{"compound": "Ni2TlS2", "space_group": "I4/mmm", "method": "DFT-PBE", "a-axis length [Å]": 3.807, "lattice constant c [Å]": 12.91, "crystallographic density Dx [g/cc]": 6.848, "nearest-neighbor distance averaged over all atoms [Å]": 2.473, "lab value": "a = 3.79, c = 12.77 Å (ThCr2Si2-type tetragonal, 300 K, powder XRD)"}
{"compound": "Fe2PtNi", "space_group": "Cmmm", "system": "-3% biaxial strain in the (010) plane", "method": "DFT-PBEsol", "a-axis length [Å]": 4.971, "lattice parameter b [Å]": 7.519, "lattice constant c [Å]": 2.530, "crystallographic density Dx [g/cc]": 12.84, "nearest-neighbor distance averaged over all atoms [Å]": 2.486, "shortest center-to-vertex distance in the Fe coordination polyhedron [Å]": 2.486}
{"compound": "tetragonal Pb4As", "space_group": "I4/mmm", "method": "DFT-PBE", "a-axis length [Å]": 3.705, "lattice constant c [Å]": 21.72, "crystallographic density Dx [g/cc]": 10.06, "nearest-neighbor distance averaged over all atoms [Å]": 3.255}
{"compound": "monoclinic Sn4Ni3Co3TeS3", "space_group": "Cm", "system": "uniaxial strain ∥ [010]: -0.8%", "method": "DFT-PBEsol", "a-axis length [Å]": 9.520, "lattice parameter b [Å]": 5.321, "lattice constant c [Å]": 9.333, "crystallographic density Dx [g/cc]": 7.829, "nearest-neighbor distance averaged over all atoms [Å]": 2.314, "shortest center-to-vertex distance in the Sn coordination polyhedron [Å]": 2.634}
{"compound": "β-molybdenum digermanide", "system": "(001) in-plane biaxial strain of +0.5%", "method": "DFT-PBE", "a-axis length [Å]": 3.351, "lattice constant c [Å]": 8.266, "crystallographic density Dx [g/cc]": 8.633, "nearest-neighbor distance averaged over all atoms [Å]": 2.691, "shortest center-to-vertex distance in the Mo coordination polyhedron [Å]": 2.721, "longest center-to-vertex distance in the Mo coordination polyhedron [Å]": 2.795, "lab value": "unstrained MoGe2 (β, I4/mmm): a = 3.313, c = 8.195 Å (X-ray diffraction); unstrained MoGe2 (β, MoSi2 type, I4/mmm): density = 8.91 g/cm³ (calculated from X-ray cell)"}
{"compound": "rhombohedral AlGaO3", "space_group": "R3c", "system": "(0001) in-plane biaxial strain of +1.5%", "method": "DFT-PBEsol", "a-axis length [Å]": 4.964, "lattice constant c [Å]": 13.08, "crystallographic density Dx [g/cc]": 5.166, "nearest-neighbor distance averaged over all atoms [Å]": 1.902, "shortest center-to-vertex distance in the O coordination polyhedron [Å]": 1.895, "longest center-to-vertex distance in the O coordination polyhedron [Å]": 2.109}
{"compound": "tetragonal NbTi", "space_group": "I4_1/amd", "method": "DFT-PBEsol", "a-axis length [Å]": 6.462, "lattice constant c [Å]": 6.493, "crystallographic density Dx [g/cc]": 6.897, "nearest-neighbor distance averaged over all atoms [Å]": 2.803}
{"compound": "tetragonal Au2SrO4", "space_group": "I4_1/a", "method": "DFT (LDA)", "a-axis length [Å]": 6.093, "lattice constant c [Å]": 10.10, "crystallographic density Dx [g/cc]": 9.668, "nearest-neighbor distance averaged over all atoms [Å]": 2.071, "lab value": "a = 6.182, c = 10.17 Å (diffraction)"}